Computed values

When the point defect Cd_{Cu} in YScAgCu [P4mm] (1 out of 8) is calculated with r2SCAN, the energy of substitution is 0.0 eV. When the point defect V_{F}⁰ in TlPdF₃ [Pm3̄m] (40-site supercell) is calculated with HISS (remark: doubtful: the cells may be in different spin or electronic states, so their differences needn't come from the stated change), the density of states within about 0.4 eV of the Fermi energy is 0.050 states/eV per atom. We ran mBEEF on the (100) face of PbClI [P4/nmm] (9.5 Å thick film) and found that its electron affinity (EA) is 4.0 eV. We ran HSE06 on As substituting for Si (site 1 of 3) in ZrTi2Pt3Si3 [P3m1] (1 in 12) (remark: doubtful: it includes the strain energy of another functional's geometry) and found that its energy of substitution is 1.3 eV. When the (110) face of Mg₂Sc₂Cu [I4/mmm] (6.9 Å thick film) is calculated with r2SCAN, the mean NN distance is 2.834 angstrom, the distance between the top and bottom atomic planes of the slab is 4.564 angstrom and the smallest interatomic separation is 2.639 angstrom. When Cu substituting for Ni (site 2 of 3) in PtNi3Ge4 [Pm] (8.33% Cu) is calculated with MS0, the density of states within about 0.4 eV of the Fermi energy is 0.330 states/eV per atom. We ran LDA on Ti4Pt3NiGe4 [P-4m2] (remark: doubtful: it includes the strain energy of another functional's geometry) and found that its ΔEf is -0.8 eV atom⁻¹. When RuAsTe [P2₁/c] is calculated with optB88-vdW, the calculated electronic band gap is 0.9 eV. When RbCdSbBr₆ [P312] is calculated with WC, the calculated electronic band gap is 3.0 eV. We ran HSE06 on In5P4As [I-4] and found that its calculated electronic band gap is 1.2 eV. We ran optB88-vdW on the point defect In_{V} (site 1 of 2) in V₄GaSiN₂ [P6̄m2] (1 out of 16) and found that its density of states within about 0.4 eV of the Fermi energy is 0.737 states/eV per atom. When BaAl₂Ge₂ [Fmmm] is calculated with SOGGA11 (remark: doubtful: it relaxed to a cell whose proportions differ from the given one's by over 8%), the density of states within about 0.4 eV of the Fermi energy is 0.243 states/eV per atom. When MgTaOs₂ [P4/mmm] is calculated with HSE06, the density of states within about 0.4 eV of the Fermi energy is 0.513 states/eV per atom, the isotropic shear modulus μ (Hill approximation) is 109.3 GPa, the E_VRH is 280.6 GPa, the VRH Poisson's ratio is 0.283, the speed of sound (longitudinal, polycrystalline) is 4.775 km/s and the isotropic aggregate VS is 2.627 km/s. When In5AsSb4 [Cm] is calculated with HSE06, the calculated HOMO-LUMO gap is 0.162 eV. When LaPd₅Ge₂ [C2/m] is calculated with PBEsol+DMFT, the calculated electronic band gap is 0.0 eV. We ran r2SCAN on the (112̄0) face of Co₂AgCu [R3m] (3.9 Å thick film) and found that its net spin moment is 1.0 μB/atom. We ran PBEsol on the (112̄0) face of VTi₃C₃N [R3m] (7.5 Å thick film) and found that its work function φ is 3.9 eV. We ran HSE06 on the (112̄0) face of Rh₃NiAl₆ [P3m1] (4.1 Å thick film) (remark: doubtful: it includes the strain energy of another functional's geometry) and found that its surface energy per unit area is 1.7 J/m2. When the (001) surface of Cs2PdH2 [Pnnm] (16.3 Å film) is calculated with r²SCAN+SOC, the E_vac − E_VBM is 2.9 eV. We ran PBEsol on the (100) surface of MoPd2 [Cmcm] (8.2 Å film) and found that its surface energy per unit area is 2.6 J/m2. In the lab, the (001) surface of TaC (Fm-3m) shows a work function of 4.3 eV ((001) face, experiment quoted from Aizawa). We ran rev-vdW-DF2 on the (001) face of cubic TaC (6.7 Å thick film) and found that its work function φ is 3.8 eV. We ran HSE06 on the (100) face of Mg₂Cd₃STe₄ [Imm2] (4.5 Å thick film) and found that its calculated Eg (direct) is 3.252 eV. When Hf₃Pb [P6₃/mmc] is calculated with HSE06, the calculated electronic band gap is 0.0 eV. When the point defect Bi_{Nb} (site 2 of 2) in Ca₂Nb₃O₈ [C2/m] (1 out of 6) is calculated with r2SCAN, the a is 11.46 angstrom, the lattice constant b is 6.465 angstrom, the lattice parameter c is 5.223 angstrom, the average distance from the dopant site to its 6 nearest neighbors is 2.309 angstrom and the relative change in volume per atom is 4.761 %. When the point defect Ta_{Mg} in MgV₂O₄ [I4₁/amd] (1 out of 4) is calculated with r2SCAN (remark: not the ground state), the spin polarization around the Fermi energy is 96.92 %, the total magnetic moment per cell is 19 μ_B and the highest spin magnetic moment among all atomic sites is 1.994 μ_B. When Hf4Ni3P8 [P-4m2] is calculated with LDA (remark: doubtful: it includes the strain energy of another functional's geometry), the ΔEf is -1.0 eV atom⁻¹. We ran PBEsol on Sn₄Cd₂Te₅S [Cmmm] and found that its ΔEf is -0.3 eV atom⁻¹. We ran r2SCAN on the point defect Hᵢ⁰ in CrCo₂Zn₂ [I4/mmm] (25-site supercell) and found that its density of states within about 0.4 eV of the Fermi energy is 0.648 states/eV per atom. We ran EAM (force field) on the (100) face of PdAu₄Ag₃ [I4/mmm] (10.1 Å thick film) and found that its surface energy per unit area is 1.1 J/m2. We ran OFR2 on the point defect V_{Al}⁰ (next to 1 Al, 2 As and 4 Sb) in Al₂AsSb [Cm] (pure-element reservoirs, 32-atom supercell) (remark: doubtful: it includes the strain energy of another functional's geometry) and found that its defect formation enthalpy ΔHf is 0.7 eV. When a sheet of Hf2TaSSe5 is calculated with BEEF-vdW, the work function φ is 5.1 eV. We ran r2SCAN on YSc₆InN₈ [C2/m] and found that its a is 10.24 angstrom, its lattice constant b is 4.589 angstrom and its lattice parameter c is 9.116 angstrom.